Ba2 Cl1 F1 O1 (#67) was studied in PBE, where its volume equals 27 Å³/atom.
Pb1 S1 Se1 Sn1 (#25) was studied in PBEsol, where its energy of formation equals -0.5 eV/atom.
Within r2SCAN, Ge1 Hf1 O7 Sc2 (#8) ((001) in-plane biaxial strain of +2%) is found to have a mean electron mass of 1.83 m_e.
InGaO3 (R32) (-1.5% biaxial strain in the (11-20) plane, other dimensions held) was studied in PBE, where its mean electron mass equals 0.18 m_e.
zirconium(IV) chloride (#13) was studied in vdW-DF-cx, where its volume equals 27 Å³/atom. Experimentally, it has a volume of 27.82 Å³/atom (diffraction).
anti-Ruddlesden-Popper Sr4P2O was studied in PBEsol (remark: without LO-TO splitting), where its top optical phonon equals 380 cm-1.
Ga2 N1 P1 (#8) was studied in PBEsol, where its volume equals 15 Å³/atom.
B12GeC2 (Cm) was studied in rev-vdW-DF2, where its calculated smallest direct gap equals 2.315 eV.
ordered MnHf0.5Ti0.5O3 (#146) ((0001) in-plane biaxial strain of +0.5%) was studied in PBEsol, where its largest spin moment on one atom equals 4.518 μB.
Within PBE0@PBE, As2 Ge2 Te5 (#164) is found to have a calculated smallest direct gap of 1.159 eV.
Within PBE+D3(BJ), Mo1 Nb1 Se4 (#187) (P = 6 GPa) is found to have a lattice constant a of 3.278 Å, a lattice constant c of 12.02 Å, a density of 7.496 g/cm³, a mean distance to the nearest neighbour of 2.532 Å, a shortest distance from Se to its first shell of neighbours of 2.513 Å and a longest distance from Se to its first shell of neighbours of 2.551 Å.
Within PBE, Pb2FeNbO6 (P4/mmm) (+2.4% biaxial strain in the (001) plane, other dimensions held) (remark: not the ground state) is found to have a spin polarisation near the Fermi level of -45.78 %, a largest spin moment on one atom of 3.638 μB and a mean in-plane stress, positive in tension of 7.786 GPa. Experiment gives unstrained PbFe0.5Nb0.5O3 (alloy, rhombohedral perovskite, R3) an ordered moment of 2.55 μB (polycrystal, for Fe, 4.2 K, neutron diffraction).
Ir2 Pd1 (#139) was studied in SCAN, where its density of states within about 0.2 eV of the Fermi level equals 1.091 states/eV per atom.
Co1 Ni1 Si4 (#166) (uniaxial strain ∥ [0001]: +1.5%) was studied in PBE, where its lattice constant a equals 3.790 Å, its lattice constant c equals 18.95 Å, its density equals 4.859 g/cm³, its mean distance to the nearest neighbour equals 2.322 Å, its shortest distance from Ni to its first shell of neighbours equals 2.345 Å and its longest distance from Ni to its first shell of neighbours equals 2.392 Å.
rutile stannic oxide (#136) was studied in HSE06@PBE, where its calculated smallest direct gap equals 2.822 eV. When it is measured, the band gap is 3.62 eV (300 K).
Ba2 S6 Ti1 V1 (#164) was studied in PBEsol (remark: doubtful), where its density of states within about 0.2 eV of the Fermi level equals 0.322 states/eV per atom.